monoclinic HfMo2O8 (C2/c, monoclinic), gap: HSE06, wavelength: 589, thickness: 500 by r²SCAN with independent particles and HSE06's gap, where absorption reaches 1 per μm (remark: by direct transitions alone, 0.14 eV above the indirect gap) → optical absorption edge taken at α = 1 μm⁻¹ 4.58 eV
NaGd2Te3 (Immm) by r²SCAN → net magnetization 0.00 Bohr magnetons per atom
TlSc4Se3 (P63/mmc, hexagonal) by PBEsol → formation energy -1.35 eV atom⁻¹
CaAsP2 (P-1) by r²SCAN → D_calc 3.45 g/cm³, decomposition energy ΔE_d (compound minus competing phases) 9 meV/atom, cohesive energy 3.65 eV atom⁻¹
Al5C3N (P63/mmc, hexagonal) by DD-RSH-CAM → offset of the lowest direct gap above the band gap calculated with DD-RSH-CAM 0.77 eV
La3CuSnSe7 (P63, hexagonal) by strained cells' levels (r²SCAN, without spin-orbit coupling) → CBM deformation potential E_def 1.7 eV
Sr2GeO4 (P21/c) by r²SCAN+rVV10 → volume 14.7 Å³/atom
Mg2Al2Se5 (P-3m1) by r²SCAN+rVV10 → formation energy -1.21 eV atom⁻¹
LuCu4Be (R3m, rhombohedral) by the bands' velocities (r²SCAN, with PBEsol's spin-orbit correction) → plasma frequency (r2SCAN, with any SOC correction) 5.07 eV
TbZrB4 (P6/mmm, hexagonal), (0001) face by r²SCAN → work function Φ 3.01 eV
MgRh2Sn (Fm-3m, cubic), (111) face by r²SCAN → work function Φ 3.57 eV
CuSbS (Pnma, orthorhombic) by Boltzmann equation in r²SCAN → coherence fraction κ_C/(κ_P + κ_C) at room temperature from r2SCAN BTE calculations 1.94 %, r2SCAN average phonon linewidth-to-frequency ratio at room temperature 2.6 %
zircon ErVO4 by HSE06 (remark: 4f levels left out) → calculated E_g (direct) 4.58 eV
Y5Ge3C (P63/mcm, hexagonal), (10-11) face by r²SCAN (remark: perhaps lowered by a distortion) → surface energy 1.12 J/m2
HoRh6Ge4 (P-6m2, hexagonal) by r²SCAN → modulus of elasticity in shear 82 GPa, tensile modulus 217 GPa
Pd2InGa (P63/mmc, hexagonal) by r²SCAN → D_calc 9.62 g/cm³, decomposition energy ΔE_d (compound minus competing phases) 10 meV/atom, cohesive energy 3.96 eV atom⁻¹, N(E_F) 0.25 per eV per atom
Li3MgAu2 (P-3m1), (01-11) surface by r²SCAN → work function Φ 3.01 eV
rutile GeO2 (P42/mnm, tetragonal) by r²SCANh, of the electrons alone, at long wavelengths → optical anisotropy Δn 0.082, n 1.956 [experimental value: refractive index 2.05 (tetragonal, rutile); GeO2 (hexagonal, P3121): size of the birefringence 0.04]
NiAs-type MgTe (P63/mmc), (10-11) surface by r²SCAN → surface energy 0.44 J/m2
IrO3 (R-3c, rhombohedral), (10-14) face by r²SCAN → work function Φ 6.99 eV
chalcopyrite ZnSnAs2 (I-42d) by HSE06 with spin-orbit coupling where it matters, at 300 K → HSE06 density-of-states hole mass m_dh 0.53 m₀
TeO3 (R-3c, rhombohedral), temperature: 300 by Boltzmann equation in r²SCAN+rVV10 → average lattice thermal conductivity at room temperature (r2SCAN+rVV10) 63.76 W m⁻¹ K⁻¹, κ_lat along the lowest-conductivity axis (T = 300 K, BTE, r²SCAN) 53.43 W m⁻¹ K⁻¹, anisotropy factor κ_lat(max)/κ_lat(min) at room temperature from the BTE with the r2SCAN meta-GGA 1.58, mean phonon Γ/ω at room temperature (r2SCAN BTE) 0.60 %, coherence fraction κ_C/(κ_P + κ_C) at room temperature from r2SCAN BTE calculations 1.00 %
scheelite-type SrMoO4 by Boltzmann equation in r²SCAN+U → lattice thermal conductivity anisotropy κ_max/κ_min at room temperature (r2SCAN+U, BTE) 1.17, κ_lat along the lowest-conductivity axis (T = 300 K, BTE, r²SCAN+U) 3.34 W m⁻¹ K⁻¹, mean phonon Γ/ω (r2SCAN+U, 300 K) 2.1 %, average lattice thermal conductivity at room temperature from the Boltzmann transport equation with r2SCAN+U 3.71 W m⁻¹ K⁻¹ [experimental value: thermal conductivity 4.16 W/(m K) (along c, 295 K, quoted from Flournoy and Brixner 1965)]
A15 V3Co by r²SCAN, with independent particles → thin-film extinction coefficient (k) at λ = 365 nm 3.22, index of refraction of the film at 365 nm 2.59
Cr23C6-type Fe23B6 (Fm-3m) by r²SCAN → D_calc 7.39 g/cm³, decomposition energy ΔE_d (compound minus competing phases) 33 meV/atom, cohesive energy 5.10 eV atom⁻¹, N(E_F) 0.51 per eV per atom [experimental value: density 7.38 g/cm³ (cubic)]
Sr2Ag2ZrS5 (C2/m, monoclinic) by HSE06 → valence band complexity factor N_v*K* from HSE06 1.3, HSE06 hole effective mass along the lightest direction 0.33 m₀, HSE06-calculated hole mass m_h along the highest-mass direction 2.16 m₀, minimum same-k energy spacing between the topmost valence band and the next near the valence band maximum in HSE06 0.38 eV, assured hole Fermi surface complexity factor (HSE06) 1.3, assured hole density-of-states effective mass (HSE06) 0.71 m₀
AgGaTeSe (Cc) by perturbation theory (r²SCAN) → high-frequency dielectric constant ε_∞ used in the AMSET calculation 8.9
Mg2CdTe3 (Imm2, orthorhombic), temperature: 300 by Boltzmann equation in r²SCAN+rVV10 → BTE-calculated mean phonon thermal conductivity κ_ph at room temperature using the r²SCAN functional 5.39 W m⁻¹ K⁻¹, smallest principal value of the lattice thermal conductivity tensor at room temperature from r²SCAN with van der Waals interactions 5.00 W m⁻¹ K⁻¹, ratio of the largest to the smallest principal lattice thermal conductivity at room temperature in r2SCAN with van der Waals interactions 1.23, mean fractional phonon linewidth ⟨Γ/ω⟩ at room temperature from vdW-corrected r²SCAN 1.2 %, coherence fraction κ_C/(κ_P + κ_C) at room temperature from r2SCAN BTE calculations 1.00 %
FeCo5Ga2 (R-3m, rhombohedral), double counting: fixed, bands: r2scan, kelvin: 600 by r²SCAN+DMFT at 600 K with a fixed double counting, paramagnetic, with an assumed rate for phonons → ρ(T = 600 K) calculated within DMFT 173 μΩ cm, DMFT Seebeck coefficient at 600 K -15.2 μV K⁻¹
CdSe (P63mc, hexagonal) by HSE06 → κ_ph at room temperature along the most thermally conductive direction, from the BTE at the HSE06 level 7.56 W m⁻¹ K⁻¹
Fe3Ni13 (P4/mmm, tetragonal) by r²SCAN, with independent particles → thin-film extinction coefficient (k) at λ = 193 nm 1.72, index of refraction of the film at 193 nm 1.38, thickness needed to block 193 nm light to OD 3 64 nm
La2W3O12 (C2/c, monoclinic) by Boltzmann equation in the hybrid HSE06 → fractional contribution of the wave-like channel to κ_ph at room temperature (BTE, HSE06 force constants) 18.12 %, lattice thermal conductivity anisotropy ratio κ_max/κ_min at room temperature (BTE, HSE06) 1.23, HSE06 lattice thermal conductivity along the least conductive direction at room temperature 1.70 W m⁻¹ K⁻¹, average phonon linewidth-to-frequency ratio at room temperature from the Boltzmann transport equation with HSE06 2.60 %, direction-averaged lattice thermal conductivity κ_lat at room temperature from the HSE06 phonon BTE 1.83 W m⁻¹ K⁻¹